DFT results

Q: What does r2SCANh give for ellisite (AsS3Tl3)?
A: The volume is 27.8 Å³/atom.
When it is measured, the volume is 26.41 Å³/atom (diffraction).